Computed values

According to MGGAC, Ag2AlTe3 (Cc) has an electronic density of states near the Fermi level (within about 0.4 eV) of 0.493 states/eV per atom. At the PBEsol+DMFT level, NiSnSb (R-3m) shows a largest lasting magnetic moment of any d shell in the paramagnetic regime of 0.052 Bohr magnetons and a highest instantaneous on-site magnetic moment of the d electrons of 0.958 Bohr magnetons. At the PET-OMat-S (machine-learned potential) level, Al substituting for Ni in PdNi2Se2 (C2/m) (1 in 16) shows an energy of substitution of -0.7 eV. At the SCAN+rVV10 level, a titanium-on-silicon substitution (TiSi) in fluorite-type CoSi2 (1 out of 16) (remark: doubtful: it includes the strain energy of another functional's geometry) shows an energy of substitution of -0.2 eV. At the BLYP level, the (110) face of BaSrZnP2 (Cmc2_1) (8.2 Å thick film) (remark: doubtful: it includes the strain energy of another functional's geometry) shows an E_surf of 0.7 J/m². According to BEEF-vdW, a neutral sulfur vacancy (VS) (site 3 of 4) in NbMoS2Se2 (Pm) (supercell size: 24 atoms) has an electronic density of states near the Fermi level (within about 0.4 eV) of 0.532 states/eV per atom. According to r2SCAN meta-GGA, K2BaThS4 (P2/m) has a lattice constant a of 7.700 Å, a unit-cell parameter b of 4.341 Å and a c-axis length of 7.735 Å. When Ga2AlN3 (alloy, P63mc) is measured, the band gap is 4.09 eV (film, photoluminescence peak). According to WC, Ga2AlN3 (P-4m2) has a calculated largest eigenvalue gap in the neighborhood of the Fermi level of 2.459 eV and a calculated E_LUMO − E_HOMO of 2.459 eV.